crystal, symmetry, case, functional, atomic volume [A^3/atom], lab value
InV₃O₈, #1, -, r2SCAN+U, 12.4, -
Ge₃F₈, #14, -, r2SCAN+rVV10, 13.0, -
9R-BaRuO₃, -, -, r2SCAN meta-GGA, 13.8, volume = 13.78 Å³/atom (diffraction)
GdₓY₁₋ₓTaO₄ (x = 0.75), #15, substitutionally disordered alloy, r2SCAN meta-GGA, 12.5, -
Hf₂Si₀.₇₅Ga₀.₂₅, #140, substitutionally disordered alloy, r2SCAN meta-GGA, 18.8, -
CuAlₓGa₁₋ₓS₂ (x = 0.125), #122, substitutionally disordered alloy, r2SCAN meta-GGA, 18.6, -
TaCrP, #62, -, r2SCAN meta-GGA, 13.4, -
Ga₃O₃(PO₄), #160, -, r2SCAN meta-GGA, 11.1, "volume = 10.98 Å³/atom (293 K, diffraction)"
Zr₄AlC₂, #63, -, r2SCAN meta-GGA, 16.7, -
CrGeSe3, P21/m, -, r2SCAN+rVV10, 21.8, -
Y5.333In0.667WO12, R-3, random alloy, r2SCAN meta-GGA, 13.4, -
MgGa₂S₄, #166, -, r2SCAN+rVV10, 20.6, MgGa2S4 (C2/c): volume = 20.81 Å³/atom (diffraction)